At the DFT (PBEsol) level, ordered Mg0.4Cd0.6Te (I-4m2) shows a volume of 34 Å³ per atom.

At the MACE-MPA-0 (machine-learned potential) level, Rh3Li2 (R-3m) shows an energy of formation of 0.0 eV per atom.

According to DFT (PBEsol), Cs4CdAs2 (R-3m) has a lowest optical phonon at the zone centre (negative if imaginary) of 25.81 cm⁻¹.

At the r²SCAN+rVV10 level, CuTaF6 (C2/m) shows a volume of 14 Å³ per atom.

According to DFT-LDA, trilithium nitride (P6/mmm) (-1.2% isotropic strain within the (0001) plane) has a mean electronic relative permittivity of 5.777 and a long-wavelength refractive index (mean over directions) of 2.404. In the lab, unstrained Li3N (P6/mmm) shows a refractive index of 2.12 (at 589 nm).

According to r2SCAN meta-GGA, RuIrNi3Al5 (P4mm) (+1% isotropic strain within the (001) plane) has a lattice constant a of 2.971 Å, a lattice constant c of 14.16 Å, a density of 8.025 g/cm³, a mean distance to the nearest neighbour of 2.517 Å, a shortest distance from Ni to its first shell of neighbours of 2.490 Å and a longest distance from Ni to its first shell of neighbours of 2.971 Å.

At the HSE06 hybrid DFT level, Cd2Hg3ZnS6 (Cm) (at 4 GPa) shows a theoretical band gap of 1.4 eV.

According to MACE-MPA-0 (machine-learned potential), Ti3SnN (Cmcm) has a shear modulus (Hill average) of 73.21 GPa, a Young's modulus (Hill average) of 187.8 GPa, a Poisson's ratio (Hill average) of 0.282, a longitudinal speed of sound in a polycrystal of 6.290 km/s, a transverse speed of sound in a polycrystal of 3.465 km/s and an elastic Debye temperature of 465.6 K.

According to PET-OMat-S (machine-learned potential), Ta3B4 (Immm) has an energy of formation of -0.8 eV per atom.

According to HSE06 hybrid DFT, ordered MgS0.25Se0.5Te0.25 (C222) has a theoretical band gap of 3.2 eV.

At the r2SCAN meta-GGA level, TlHgSbBr6 (P312) (remark: without LO-TO splitting) shows a top optical phonon of 153 cm⁻¹.

According to PET-MAD-S 1.6 (machine-learned potential), KBrCl6 (C2/m) has a bulk modulus of 10 GPa.

According to r2SCAN meta-GGA, Zn2HgTe3 (P1) (+1.2% strain applied along the [001] axis) has a lattice constant a of 4.356 Å, a lattice constant b of 7.673 Å, a lattice constant c of 10.92 Å, a density of 7.090 g/cm³, a mean distance to the nearest neighbour of 2.686 Å and a shortest distance from Hg to its first shell of neighbours of 2.767 Å.

According to SevenNet-0 (machine-learned potential), In2Ga3As2Bi3 (Imm2) has a volume of 32 Å³ per atom.

According to r²SCAN+rVV10, NbW2MoTe8 (P3m1) has an elastic constant C33 of 43.89 GPa, an elastic constant C44 of 17.61 GPa and a Poisson's ratio (Hill average) of 0.207.

At the PET-OMat-S (machine-learned potential) level, Ba2DyBiO6 (Fm-3m) (at 6 GPa) shows a volume of 16 Å³ per atom. Measurements on Ba2DyBiO6 (Fm-3m) at ambient pressure find a volume of 15.81 Å³/atom (diffraction).

According to optPBE-vdW, In2SnSTe2 (P3m1) (fixed In2GeSTe2 cell) has a density of states within about 0.2 eV of the Fermi level of 0.360 states/eV per atom.

At the vdW-DF2 level, Mn3PtNi4 (I4/mmm) (remark: doubtful: it includes the strain energy of another functional's geometry) shows an energy of formation of 0.0 eV per atom.

According to SevenNet-0 (machine-learned potential), NaIn2Br3 (Immm) has an energy of formation of -1.1 eV per atom.

At the SOGGA level, ordered In0.8Al0.2P0.4Sb0.6 (Imm2) shows a volume of 29 Å³ per atom.

According to DFT (PBEsol), Mo2RhCu5 (Amm2) has a volume of 13 Å³ per atom.

At the DFT-LDA level, B2Sb3N4P (I-4m2) shows a density of states within about 0.2 eV of the Fermi level of 0.233 states/eV per atom.

At the CHGNet 0.3.0 (machine-learned potential) level, CsMnOsO6 (P312) shows a volume of 17 Å³ per atom.

According to PET-OMat-S (machine-learned potential), Al3NiPt (P3m1) has a shear modulus (Hill average) of 76.20 GPa, a Young's modulus (Hill average) of 193.4 GPa, an elastic constant C11 of 228.3 GPa, an elastic constant C12 of 97.01 GPa, an elastic constant C13 of 80.74 GPa and an elastic constant C33 of 287.9 GPa.

At the SevenNet-0 (machine-learned potential) level, Ti2Ru2Co2ZnAl (P-4m2) shows a shear modulus (Hill average) of 55.04 GPa, a Young's modulus (Hill average) of 151.3 GPa, an elastic constant C11 of 283.7 GPa, an elastic constant C12 of 148.1 GPa, an elastic constant C13 of 174.9 GPa and an elastic constant C33 of 252.0 GPa.

At the DFT (PBEsol) level, V5Ge3 (P63/mcm) (-2% strain applied along the [1-100] axis) shows a volume of 14 Å³ per atom. As measured, unstrained V5Ge3 (P63/mcm) has a volume of 14.23 Å³/atom (diffraction).

According to rMS-RPBEl, Li2CsICl2 (I-42m) has a theoretical band gap of 5.2 eV.

At the PET-OMat-S (machine-learned potential) level, Hf4AgIn3 (I4/mmm) (+2% isotropic strain within the (100) plane) shows an energy relative to the unstrained cell of 5.244 meV/atom and a mean in-plane stress, positive in tension of 1.923 GPa.

At the DFT (PBEsol) level, Mg4IrAuIn2 (P-6m2) shows a density of states within about 0.2 eV of the Fermi level of 0.362 states/eV per atom, a shear modulus (Hill average) of 30.72 GPa, a Young's modulus (Hill average) of 81.89 GPa, an elastic constant C11 of 144.4 GPa, an elastic constant C12 of 97.15 GPa and an elastic constant C13 of 37.13 GPa.

At the DFT (PBEsol) level, Cu4SnSb (P4mm) shows an energy of formation of 0.0 eV per atom.

At the WC level, Sc4FeCo (P4/mmm) shows a net moment of 0.1 μB per atom.

According to r2SCAN meta-GGA, B11 TiAu (P4/nmm) (+1.6% strain applied along the [001] axis) has a density of states within about 0.2 eV of the Fermi level of 0.484 states/eV per atom, a mean Fermi velocity of 4.307 10⁵ m/s, an energy relative to the unstrained cell of 1.132 meV/atom and a uniaxial stress, positive in tension of 1.499 GPa.